zincblende HgTe was studied in PBEsol, where its V/N equals 34.8 A^3/atom. In experiments on it, the volume is 33.85 Å³/atom (diffraction). C4 Ge2 Si3 Sn3 in P3m1 (-1.5% [1-100] uniaxial strain) was studied in rev-vdW-DF2, where its V/N equals 16.6 A^3/atom. Within PBEsol, Cr1 Pt3 Si4 in R3 is found to have a V/N of 13.5 A^3/atom. GaSe in C2/m was studied in PET-OMat-S+D3(BJ) (machine-learned potential), where its V/N equals 24.4 A^3/atom. In experiments on GaSe (P63/mmc), the volume is 24.24 Å³/atom (diffraction). Al1 Ga1 O3 in R-3c was studied in PBEsol, where its V/N equals 9.2 A^3/atom. Within LDA, Ge2 Si5 Sn3 in R3m (P = 3 GPa) is found to have a V/N of 22.6 A^3/atom. Within PBEsol, LaYCF in R3m is found to have a V/N of 17.2 A^3/atom. Within PBE, RuNi in Cmmm is found to have a V/N of 12.7 A^3/atom. Within PET-OMAD-S (machine-learned potential), Ge2 Nb1 Si2 W1 in Amm2 is found to have a V/N of 14.6 A^3/atom. Within EAM (force field), Ta1 W1 in Cmm2 is found to have a V/N of 16.8 A^3/atom. C1 Si11 in C222 was studied in PET-OMat-S (machine-learned potential), where its V/N equals 14.4 A^3/atom. Cs2 F6 Th1 in P-62m was studied in PBEsol, where its V/N equals 18.9 A^3/atom. Within RPBE, CsCl-type YZn is found to have a V/N of 23.8 A^3/atom. Experiment gives it a volume of 22.56 Å³/atom (diffraction). Ge4 Hg1 S5 in I4/mmm was studied in vdW-DF-C09, where its V/N equals 19.9 A^3/atom. Mo3Ir in Pm-3n was studied in PET-OMat-S (machine-learned potential), where its V/N equals 15.5 A^3/atom. Ag3 P1 S4 in Pmn2_1 (+1.2% equibiaxial strain in (001)) was studied in r²SCAN, where its V/N equals 21.5 A^3/atom. In experiments on unstrained Ag3 P1 S4 (Pmn21), the volume is 21.32 Å³/atom (diffraction). Cd1 S2 Zn1 in P3m1 (+3% [11-20] uniaxial strain) was studied in PBE, where its V/N equals 23.3 A^3/atom. Within PBEsol, C5 Ta3 V1 W1 in Imm2 (-1% equibiaxial strain in (001)) is found to have a V/N of 10.3 A^3/atom. Within PBEsol, In6Se7 in P21/m (-1.6% uniaxial strain along [010]) is found to have a V/N of 25.2 A^3/atom. In the lab, unstrained In6Se7 (P21) shows a volume of 25.55 Å³/atom (diffraction). Mo1 N2 Zr1 in P-6m2 was studied in vdW-DF-cx, where its V/N equals 12.7 A^3/atom. Within PBEsol, Cd2Sn2S3Se in Cm (at 6 GPa) is found to have a V/N of 20.7 A^3/atom. Within Stillinger-Weber (force field), Cd1 S5 Zn4 in R3m (+2.4% equibiaxial strain in (10-10)) is found to have a V/N of 21.2 A^3/atom. Au3 Ga1 in Pm-3m was studied in PBE, where its V/N equals 17.7 A^3/atom. Cd5S4Se in R3m (+1.6% biaxial strain in the (10-10) plane) was studied in PBEsol, where its V/N equals 25.8 A^3/atom. Within PBEsol, ScGeSbTe4 in I-4m2 is found to have a V/N of 29.5 A^3/atom. Within GFN1-xTB (tight binding), rocksalt AlAs is found to have a V/N of 16.6 A^3/atom. Experiment gives AlAs (F-43m) a volume of 22.67 Å³/atom (diffraction). Within CHGNet 0.3.0 (machine-learned potential), Ge1 Si1 in P2_1/m is found to have a V/N of 22.1 A^3/atom. Ta2CN in P3m1 was studied in MACE-MPA-0 (machine-learned potential), where its V/N equals 13.0 A^3/atom. Hg1 S4 Zn3 in P-4m2 (+2.4% equibiaxial strain in (001)) was studied in PBE+D3(BJ), where its V/N equals 21.7 A^3/atom. Ag1 Br6 Rb2 Sc1 in Fm-3m (+3% equibiaxial strain in (111)) was studied in PET-OMat-S (machine-learned potential), where its V/N equals 34.7 A^3/atom. WMoS2Se2 in P3m1 (+2% uniaxial strain along [11-20]) was studied in PET-OMAD-S+D3(BJ) (machine-learned potential), where its V/N equals 17.7 A^3/atom. Within PET-MAD-S 1.6 (machine-learned potential), Al1 Bi1 Se3 in R-3c is found to have a V/N of 23.8 A^3/atom.